First-principles data

PBEsol gives a v_Cs[0] center in Cl6Cs2Hf (Fm-3m, No. 225) (supercell of 36 atoms) a calculated widest gap near the Fermi level of 4.073 eV and a calculated gap between filled and empty levels of 0.000 eV. Experiment gives undoped Cl6Cs2Hf (Fm-3m) an optical gap of 5.6 eV (powder, photoluminescence excitation maximum of the intrinsic 375 nm emission).
PBE+D3 gives a Cl_Se center in ordered SnS1.5Se0.5 (P2/m, No. 10) (on 1 of 4 sublattice sites) a calculated widest gap near the Fermi level of 0.963 eV and a calculated gap between filled and empty levels of 0.000 eV.
r2SCAN predicts that Zr substituting for Al (site 1 of 3) in InAl3O6 (R3) (1 in 12) has a calculated widest gap near the Fermi level of 3.779 eV and a calculated gap between filled and empty levels of 0.000 eV.
r2SCAN predicts that Ge substituting for P in InGa2PAs2 (Cm) (1 in 5) has a calculated widest gap near the Fermi level of 0.731 eV and a calculated gap between filled and empty levels of 0.000 eV.
PBE0@PBE predicts that a Zr_i[0] center in tetragonal O2Zr (supercell of 24 atoms) has a calculated widest gap near the Fermi level of 3.122 eV and a calculated gap between filled and empty levels of 2.447 eV. In experiments on undoped O2Zr (tetragonal, P42/nmc), the band gap is 5.8 eV.
PBEsol gives CuGaSSe (Cc) (under +0.75% of biaxial strain in the (001) plane ({001} on the underlying tetragonal axes)) a calculated widest gap near the Fermi level of 0.266 eV and a calculated gap between filled and empty levels of 0.266 eV. Experimentally, unstrained CuGaSSe (I-42d) has an optical gap of 1.92 eV (absorption).
HSE06 predicts that a v_Cl[0] center in Cl2INa3 (P-3m1, No. 164) (supercell of 24 atoms) has a calculated widest gap near the Fermi level of 2.241 eV, a calculated gap between filled and empty levels of 0.422 eV, a net spin moment of the cell of 1 μB and a largest spin moment on one atom of 0.012 μB.
WC gives GeHf3O8 (P-43m, No. 215) a calculated widest gap near the Fermi level of 4.310 eV and a calculated gap between filled and empty levels of 4.310 eV.
PW91 predicts that a N_i[0] center in AlGaN3Sc (P3m1, No. 156) (supercell of 36 atoms) (remark: doubtful) has a calculated widest gap near the Fermi level of 0.576 eV.
PBE gives a Te_Se[0] center in ordered ZnSe0.5Te0.5 (P-4m2, No. 115) (supercell of 32 atoms) a calculated widest gap near the Fermi level of 1.072 eV and a calculated gap between filled and empty levels of 1.072 eV. Experiment gives undoped ZnSe0.5Te0.5 (alloy, F-43m) a band gap of 2.12 eV.
r2SCAN gives beta-Li3O4P a calculated widest gap near the Fermi level of 6.935 eV and a calculated gap between filled and empty levels of 6.935 eV. In experiments on Li3O4P (Pnma), the optical gap is 8.37 eV (single crystal, 78 K, optical absorption edge at K = 100 cm-1).
PBEsol predicts that an Au_Zn center in ordered Cd0.75Zn0.25S0.5Te0.5 (Cmm2, No. 35) (on 1 of 4 sublattice sites) has a calculated widest gap near the Fermi level of 0.359 eV and a calculated gap between filled and empty levels of 0.000 eV.
B3LYP predicts that α-N4Si3 has a calculated widest gap near the Fermi level of 6.606 eV and a calculated gap between filled and empty levels of 6.606 eV. Measurements on it find an optical gap of 5.6 eV (powder, diffuse reflectance edge).
HSE06@PBE gives 2H-MoTe2 (P6_3/mmc, No. 194) a calculated widest gap near the Fermi level of 1.095 eV and a calculated gap between filled and empty levels of 1.095 eV. When MoTe2 (P63/mmc) is measured, the band gap is 0.88 eV (2H, 300 K, infrared measurement at ambient conditions).
PBEsol gives Al2GaN3 (Cm, No. 8) a calculated widest gap near the Fermi level of 3.279 eV and a calculated gap between filled and empty levels of 3.279 eV. Experimentally, Al2GaN3 (alloy, P63mc) has a band gap of 4.87 eV (film, optical transmittance and reflectance).
PBE0@PBE predicts that ordered Mg0.5Zn0.5O (P3m1, No. 156) has a calculated widest gap near the Fermi level of 4.354 eV and a calculated gap between filled and empty levels of 4.354 eV. Experiment gives Mg0.5Zn0.5O (alloy, P63mc) a band gap of 4.5 eV (film).
HSE06 predicts that S substituting for O in rutile TiO2 (P42/mnm) (1 in 16) has a calculated widest gap near the Fermi level of 2.696 eV and a calculated gap between filled and empty levels of 2.696 eV. In the lab, undoped TiO2 (rutile, P42/mnm) shows a band gap of 3.0 eV.
PBE+D3(BJ) gives a neutral Ga vacancy (site 8 of 8) in Ga2SeS (P3m1) (48-atom cell) a calculated widest gap near the Fermi level of 0.322 eV and a calculated gap between filled and empty levels of 0.000 eV.
LDA gives a neutral Zn vacancy (site 3 of 3) in Mg3Zn5O8 (Amm2) (32-atom cell) a calculated widest gap near the Fermi level of 1.661 eV and a calculated gap between filled and empty levels of 0.000 eV.
HSE06 gives a Sb_Hf center in 1T-HfS2 (+3% biaxial strain in the (0001) plane, 1/9 doping) a calculated widest gap near the Fermi level of 1.432 eV, a calculated gap between filled and empty levels of 0.346 eV and a largest spin moment on one atom of 0.046 μB. Measurements on undoped HfS2 (P-3m1) find a band gap of 2.06 eV (20 K, transmittance and thermoreflectance).
r2SCAN predicts that a Zr_Sc center in AlO3Sc (R3c, No. 161) (25% Zr substitution) has a calculated widest gap near the Fermi level of 5.011 eV and a calculated gap between filled and empty levels of 0.000 eV.
PBEsol predicts that CaO6V2 (C2/m, No. 12) has a calculated widest gap near the Fermi level of 2.694 eV and a calculated gap between filled and empty levels of 2.694 eV.
HSE06@PBE gives an In_Ga[0] center (site 2 of 4) in ordered In0.2Ga0.8P0.6As0.4 (Cm, No. 8) (supercell of 30 atoms) a calculated widest gap near the Fermi level of 0.863 eV and a calculated gap between filled and empty levels of 0.863 eV.
PBEsol gives an As_Si center (next to 3 Ge and 1 Si) in ordered Ge0.4Si0.6 (P-1, No. 2) (on 1 of 18 sublattice sites) a calculated widest gap near the Fermi level of 0.308 eV and a calculated gap between filled and empty levels of 0.000 eV.